Computed values

* Ta6FeBi2 in P-62m, #189: WC calculated Eg 0.0 eV
* SbScO3 in R3m, #160: DSH calculated Eg 5.4 eV
* C8H18N2Te4 in C2/m, #12, at 1 GPa: revTPSS calculated Eg 0.5 eV
* ZrIr2Co in P4/mmm, #123, -1.2% biaxial strain in the (100) plane: HSE06 calculated Eg 0.0 eV
* Sn2SSe3 in Pmn21, #31: B1WC calculated Eg 1.4 eV
* C8H20AsLiO4 in C2/c, #15, at 12 GPa: GW (G0W0 from r²SCAN) calculated Eg 1.5 eV
* VNi6Ge6 in P6/mmm, on the lattice of HfNi6Ge6: PBEsol+DMFT calculated Eg 0.0 eV
* Ti2MnIn in P4/mmm, #123, at 8 GPa: PBEsol+DMFT calculated Eg 0.0 eV
* LaAlCl6 in C2, #5: HSE06+D3 (remark: doubtful: two programs disagree under rev-vdW-DF2) calculated Eg 5.8 eV
* AuCuIn2O2Se2 in P-4m2, #115: HSE06 calculated Eg 0.0 eV
* RuN3O3Br in P63mc, #186: r²SCAN+rVV10 calculated Eg 1.3 eV
* SnO2 in P1: r²SCAN+rVV10 calculated Eg 2.9 eV [experiment: SnO2 (rutile, P42/mnm): band gap = 3.8 eV (powder, UV-vis-NIR diffuse reflectance)]
* Zr2NbVO8F2 in Cm: mBJ calculated Eg 3.9 eV
* Sc3Co2Zn in P4/mmm, #123, no spin: HSE06 calculated Eg 0.0 eV
* Al4NP2As in P3m1, #156: MS2 calculated Eg 0.2 eV
* C2HgN2O2 in C2/m: HSE06+D3 calculated Eg 3.6 eV